r2SCAN run on Al2Nb [#65] finished: magnetic moment = 0.00 μB per atom
HSE06 run on LiNa2Ge3SeS5 [#2] finished: magnetic moment = 0.00 μB per atom
rev-vdW-DF2 run on Ga4Co2MgGe [#3] finished: magnetic moment = 0.00 μB per atom
r2SCAN run on V2O11S2 [#14] finished: magnetic moment = 0.00 μB per atom
r2SCAN run on Ir3LiGe2 [#62] finished: magnetic moment = 0.00 μB per atom
HSE06+D3 run on bismuth(III) sulfide [#62] finished: magnetic moment = 0.00 μB per atom
r2SCAN run on Al8Mg8LaSrBaCsN16 [#82] finished: magnetic moment = 0.00 μB per atom
r2SCAN+rVV10 run on Sn2CaN2 [#166] finished: magnetic moment = 0.00 μB per atom
r2SCAN run on ordered AgIn3.5Ga1.5S8 [#160] finished: magnetic moment = 0.00 μB per atom
r2SCAN run on Hf4Hg3TlN2 [P-3m1] finished: magnetic moment = 0.00 μB per atom
r2SCAN run on AgYSrTe3 [#62] finished: magnetic moment = 0.00 μB per atom
PBEsol run on Al6Be2Ru3Sc [#191] finished: magnetic moment = 0.00 μB per atom
r2SCAN run on HgPd8K3 [#166] (remark: the magnetic order is undecided) finished: magnetic moment = 0.08 μB per atom
r2SCAN run on In2C3N6 [#182] finished: magnetic moment = 0.00 μB per atom
r2SCAN+rVV10 run on AlLiCs2As2 [#72] finished: magnetic moment = 0.00 μB per atom
HSE06 run on InBe2HgCuTe5 [#5] finished: magnetic moment = 0.00 μB per atom
r2SCAN run on Ni2KB2 [#63] finished: magnetic moment = 0.00 μB per atom
HSE06 run on Magnéli phase tetravanadium heptoxide finished: magnetic moment = 0.00 μB per atom
r2SCAN run on K3PtO4 [C2/m] finished: magnetic moment = 0.00 μB per atom
r2SCAN+U run on VP2O7 [P21/c] (remark: the magnetic order is undecided) finished: magnetic moment = 0.10 μB per atom
r2SCAN run on Sn5P6O24 [#146] finished: magnetic moment = 0.00 μB per atom
PBEsol run on La2BC [#12] finished: magnetic moment = 0.00 μB per atom
HSEsol run on ZnCaO2 [#166] finished: magnetic moment = 0.00 μB per atom
r2SCAN run on Ti10Au3N9 [#99] finished: magnetic moment = 0.00 μB per atom
r2SCAN+rVV10 run on PbBaS2 [#38] finished: magnetic moment = 0.00 μB per atom
r2SCAN run on Ir3Al3Bi4La2O18 [#147] finished: magnetic moment = 0.00 μB per atom
r2SCAN+U+rVV10 run on lithium cuprate [#71] finished: magnetic moment = 0.00 μB per atom; vs experiment: saturation moment per atom 0.198 μB (single crystal, in a saturating field, 1.45 K, pulsed-field magnetization to 60 T)
r2SCAN+rVV10 run on SnGeTe2 [R3m] finished: magnetic moment = 0.00 μB per atom
r2SCAN run on K3V2AsO8 [P1] finished: magnetic moment = 0.00 μB per atom
r2SCAN run on CuAl2PN4 [Pnma] finished: magnetic moment = 0.00 μB per atom
r2SCAN run on AgZr2H3 [#123] (remark: the magnetic order is undecided) finished: magnetic moment = 0.03 μB per atom
r2SCAN run on Ca36N11HTe18 [#5] finished: magnetic moment = 0.00 μB per atom